Calculated properties

Task: estimate the mBEEF result for Cr3S4 in R-3 (at 4 GPa).
Answer: theoretical energy band gap 0.00 eV

Task: estimate the DFT-HSE06 result for PtSn₂Te₆ in P3̄m1, #164 ((101̄0)-plane biaxial strain: -3.6%, cell clamped out of plane).
Answer: theoretical energy band gap 0.00 eV

Task: estimate the HSEsol result for InBN₂ in P3m1, #156 (in the unit cell of GaBN₂).
Answer: theoretical energy band gap 2.76 eV

Q: What does DFT-HSE06 give for U₂AsN₂ in P3̄m1, #164?
A: The theoretical energy band gap is 0.00 eV.

Q: What does r2SCAN+rVV10 give for CoCu3 in Pm-3m?
A: The theoretical energy band gap is 0.00 eV.

Task: estimate the PBEsol+SOC result for CoPu₂ in P6̄2m, #189.
Answer: theoretical energy band gap 0.00 eV

Task: estimate the B1WC result for TiLuNO₂ in Imma, #74.
Answer: theoretical energy band gap 1.34 eV

Task: estimate the optB88-vdW result for TaSnTiS₆ in R3, #146 (-0.8% equibiaxial strain in (0001)).
Answer: theoretical energy band gap 0.00 eV

Q: What does TASK give for C₆H₈N₁₀O₁₀ in P1̄, #2 (+0.8% equibiaxial strain in (010))?
A: The theoretical energy band gap is 2.99 eV.

Task: estimate the HSE12s result for Mo₂W₃Ta₂ in R3̄m, #166 (+1% equibiaxial strain in (0001)).
Answer: theoretical energy band gap 0.00 eV

Q: What does HSEsol give for Mg3La3Pt2Pd in P-62m (+1% biaxial strain in the (0001) plane)?
A: The theoretical energy band gap is 0.00 eV.

Q: What does rev-vdW-DF2 give for Nb₅Se₄ in I4/m, #87 (applied [001]–[100] shear of +1.5%)?
A: The theoretical energy band gap is 0.00 eV.
When unstrained Nb5Se4 (I4/m) is measured, the band gap is 0 eV (a metal, no gap).

Q: What does DFT-PBEsol give for V3Cr2 in R-3m (on the lattice of V3Mo2)?
A: The theoretical energy band gap is 0.00 eV.

Q: What does rev-vdW-DF2 give for Bi4Ge3O12 in I4/mmm?
A: The theoretical energy band gap is 0.74 eV.
In the lab, Bi4Ge3O12 (eulytite, I-43d) shows a band gap of 4.1 eV (298 K, approximate value).

Q: What does DFT-r2SCAN give for Ni₃NbGe₂ in P6₃/mmc, #194?
A: The theoretical energy band gap is 0.00 eV.

Task: estimate the HISS result for W2Ta3Ni in Cm.
Answer: theoretical energy band gap 0.00 eV

Task: estimate the WC result for Fe₃Ge in Pm3̄m, #221 (-1% strain applied along the [001] axis).
Answer: theoretical energy band gap 0.00 eV

Task: estimate the DFT-HSE06 result for BiTaLi₂O₆ in R3, #146 (applied [0001]–[112̄0] shear of +1.5%).
Answer: theoretical energy band gap 2.97 eV

Task: estimate the PBEsol+SOC result for rutile RuO₂ (applied [100]–[001] shear of +4.5%).
Answer: theoretical energy band gap 0.00 eV
When unstrained RuO2 (P42/mnm) is measured, the band gap is 0 eV (a metal, no gap).

Q: What does SOGGA11 give for Ga4In3N7 in R3m?
A: The theoretical energy band gap is 1.22 eV.

Task: estimate the DFT (LDA) result for VZrHf₂N₄ in Pmmm, #47 (external pressure of 12 GPa).
Answer: theoretical energy band gap 0.00 eV

Task: estimate the B1WC result for Bi₂Te₃ in Fdd2, #43.
Answer: theoretical energy band gap 0.82 eV
As measured, Bi2Te3 (R-3m) has a band gap of 0.13 eV (298 K).

Task: estimate the TASK result for Pt₂Se₃ in Cmcm, #63.
Answer: theoretical energy band gap 0.00 eV

Task: estimate the rMS-RPBEl result for Pt₈NbTa in Cmmm, #65.
Answer: theoretical energy band gap 0.00 eV

Q: What does DFT-HSE06 give for Mg2GaBiO6 in R3?
A: The theoretical energy band gap is 2.86 eV.

Task: estimate the r2SCAN+rVV10 result for Pt₂TiS₂Se₄ in P3m1, #156.
Answer: theoretical energy band gap 0.00 eV

Q: What does DFT-r2SCAN give for Ti3Ag3Au in Cmcm (Cmcm order with 56% unlike pairs)?
A: The theoretical energy band gap is 0.00 eV.

Q: What does DFT-r2SCAN give for RuNi in Pm3̄m, #221?
A: The theoretical energy band gap is 0.00 eV.

Q: What does mBEEF give for BaRbCl₃ in R3̄, #148 (in the unit cell of RbPbCl₃)?
A: The theoretical energy band gap is 6.11 eV.

Q: What does DFT-r2SCAN give for Sn₃Si₃N₈ in C2, #5 (+1% strain applied along the [001] axis)?
A: The theoretical energy band gap is 1.77 eV.

Task: estimate the DFT (LDA) result for C₁₄H₁₄N₄O₆ in P1̄, #2 (external pressure of 3 GPa).
Answer: theoretical energy band gap 1.85 eV

Task: estimate the DFT-HSE06 result for PbRbCl₃ in R3̄c, #167.
Answer: theoretical energy band gap 3.35 eV